First-principles data

compound	symmetry	system	method	result	measured
Rh2ZrS5	C2/c	-	r²SCAN+rVV10	total magnetic moment per atom 0.00 μB/atom	-
monoclinic MoMn3As3	C2/m	-	r²SCAN+rVV10	maximum local magnetic moment 3.70 Bohr magnetons; magnetization 0.00 T; abs((N_↑ − N_↓)/(N_↑ + N_↓)) at E_F 0.00 %; energetic preference for ferromagnetism over the lowest-lying alternative ordering -44.1 meV per magnetic atom	-
orthorhombic Ag2GeS3	Cmc2_1	-	r2SCAN	compression modulus 56 GPa	-
tetragonal BaNiC2	P4/mmm	-	r2SCAN	average volume per atom 21.2 Å^3/atom	-
trigonal MgCd2As2	P-3m1	-	r²SCAN+rVV10	total magnetic moment per atom 0.00 μB/atom	-
orthorhombic LaCo4Ru(010)	Cmmm	-	r2SCAN	γ_surf 1.62 J/m²	-
monoclinic Y2PtO5	P2_1/c	without spin polarization	r2SCAN	density ρ 7.44 g/cm^3; E_coh per atom 6.19 eV/atom	-
CsSrBi	Pnma	-	r²SCAN+rVV10	average volume per atom 45.3 Å^3/atom	-
FePdGa3	P3m1	-	r2SCAN	average volume per atom 15.4 Å^3/atom	-
tetragonal LiYV2O6	P4_2/nmc	-	r2SCAN	E_f -2.91 eV/atom	-
Ti4MnN2	Cmcm	(001) surface	r2SCAN	γ_surf 2.09 J/m²	-
orthorhombic KBa2Nb2MoO9	Cmcm	-	r2SCAN	compression modulus 175 GPa	-
tetragonal LiFe2N2	P-4m2	-	r2SCAN	density ρ 4.89 g/cm^3; E_coh per atom 4.19 eV/atom	-
tetragonal La5PbSi2O	P4/ncc	-	r2SCAN	average volume per atom 28.7 Å^3/atom	-
orthorhombic Cu2CoScO5	Cmce	-	r²SCAN+U	density ρ 5.51 g/cm^3; energy relative to the most stable decomposition products 54 meV/atom	-
CsCl-type CsI	Pm-3m	-	r2SCAN	average volume per atom 49.0 Å^3/atom	volume = 47.62 Å³/atom (diffraction)